DFT-HSE06 gives Cs2BiCuCl6 (P63mc) a calculated direct band gap of 3.42 eV. DFT-HSE06 predicts that Ba(CN)2 (Pnma, #62) has a calculated direct band gap of 6.46 eV. r2SCAN+U gives Na2Ni2TeO6 (Pnma) a calculated direct band gap of 2.86 eV. DFT-HSE06 gives HfTeS (P3m1, #156) a calculated direct band gap of 1.19 eV. DFT-r2SCAN gives KLiCoS2 (P21/c, #14) a calculated direct band gap of 1.41 eV. DFT-HSE06 predicts that BeVO2(AsO4) (P1) has a calculated direct band gap of 3.01 eV. r2SCAN+U+rVV10 gives beta-NaMnO2 a calculated direct band gap of 2.06 eV. In experiments on LaCuOSe (P4/nmm), the band gap is 2.82 eV. DFT-HSE06 predicts that LaCuOSe (P4/nmm) has a calculated direct band gap of 2.72 eV. In the lab, AlN (P63mc) shows a band gap of 6.02 eV. DFT-HSE06 predicts that wurtzite AlN (P63mc, #186) has a calculated direct band gap of 5.60 eV. r2SCAN+U+rVV10 gives Rb3Ni2MnCl9 (P4/mmm, #123) a calculated direct band gap of 2.64 eV. DFT-HSE06 gives PbS2O6 (R-3, #148) a calculated direct band gap of 5.58 eV. DFT-HSE06 predicts that Cu2SO4 (Fddd) has a calculated direct band gap of 3.13 eV.